Simulation summary

SCAN predicts that a neutral P vacancy defect (site 2 of 2) in Al$_{4}$P$_{3}$As (Amm2) (under -1.2% of biaxial strain in the (001) plane, 32-atom cell) has a calculated widest gap near the Fermi level of 0.570 eV and a calculated gap between filled and empty levels of 0.370 eV. DFT (LDA) predicts that WSiC2 (R3m) (remark: doubtful: it includes the strain energy of another functional's geometry) has an energy of formation of 0.3 eV/atom. SevenNet-0 (machine-learned potential) gives InScLa$_{2}$O$_{6}$ (P2$_{1}$/c) an energy of formation of -3.1 eV/atom. rev-vdW-DF2 gives tungsten disulphide (P6$_{3}$/mmc) a calculated smallest direct gap of 1.836 eV. In the lab, it shows a smallest direct gap of 1.97 eV (roughly, as the A exciton's energy, at an unstated temperature, by spectroscopic ellipsometry, on exfoliated multilayer flakes).